Simulation summary

PtNb (Pm-3m, cubic) was studied in r²SCAN-L, where its atomic volume equals 17.1 Å³/atom.
K2BaSnI6 (R3) (at 4 GPa) was studied in PBEsol, where its harmonic mean of the directional hole effective masses equals 1.463 m₀.
Al<sub>6</sub>Zr (C2/m, monoclinic) was studied in PBEsol, where its density of electronic states g(E) within roughly 0.2 eV on either side of the Fermi level equals 0.586 states/eV per atom.
alpha-CF4 (C2/c) (at 2 GPa) was studied in r²SCAN+D3(BJ) (remark: doubtful: two programs disagree under rVV10), where its atomic volume equals 10.9 Å³/atom. Experimentally, CF4 (C2/c) at ambient pressure has a volume of 13.28 Å³/atom (diffraction).
Within r2SCAN, cesium hexafluorouranate(V) (R-3, rhombohedral) is found to have a ΔE<sub>f</sub> of -3.73 eV/atom. When it is measured, the formation enthalpy is -3.549 eV/atom (298.15 K, solution calorimetry).
Within MACE-MPA-0 (machine-learned potential), MgNi2O3 (Immm) (remark: not the ground state) is found to have an atomic volume of 9.6 Å³/atom.
BeHgZn2Te2Se2 (#1) was studied in r2SCAN, where its atomic volume equals 25.5 Å³/atom.
Within evGW0@PBEsol, ordered AgInSe<sub>1.25</sub>S<sub>0.75</sub> (P1, triclinic) (-1% biaxial strain in the (001) plane) is found to have a theoretical energy gap of 0.88 eV.
C<sub>14</sub>H<sub>16</sub>N<sub>2</sub>O<sub>6</sub> (P-1, triclinic) (at 8 GPa) was studied in HSE06+D3(BJ), where its theoretical lowest direct bandgap equals 2.490 eV.
Within MACE-MPA-0 (machine-learned potential), PbCo<sub>2</sub>Mg (P4/mmm, tetragonal) is found to have a Hill shear modulus of 48.80 GPa, a Young's modulus (Voigt–Reuss–Hill average) of 125.6 GPa, a C11 of 166.7 GPa, a C12 of 44.90 GPa, a C13 of 82.06 GPa and a C33 of 134.8 GPa.
Within r²SCAN+rVV10, Co3PtSe4S4 (C2/m) is found to have a density of electronic states g(E) within roughly 0.4 eV on either side of the Fermi level of 0.540 states/eV per atom.
Within SOGGA, CuIr<sub>6</sub>Fe (P4/mmm, tetragonal) (-1.2% uniaxial strain along [110]) is found to have a density of electronic states g(E) within roughly 0.2 eV on either side of the Fermi level of 1.192 states/eV per atom and a maximum atom-resolved spin moment of 0.000 μB.
Within HSE06, Mo6Al7 (R-3m) (+2% uniaxial strain along [0001], other dimensions held) is found to have a theoretical energy gap of 0.00 eV.
Within SevenNet-0+D3(BJ) (machine-learned potential), TaCl<sub>3</sub>Br (C2/m, monoclinic) is found to have an atomic volume of 26.1 Å³/atom.
Within r2SCAN, Hg<sub>4</sub>Mg<sub>3</sub>Se<sub>7</sub> (R3m, rhombohedral) (R3m order with 14% unlike pairs) (remark: doubtful: the gap is so narrow that the bands may be crossed or inverted) is found to have a theoretical lowest direct bandgap of 0.105 eV.
Within r2SCAN, AuNb<sub>6</sub>Zr (Amm2, orthorhombic) is found to have a density of electronic states g(E) within roughly 0.2 eV on either side of the Fermi level of 0.844 states/eV per atom.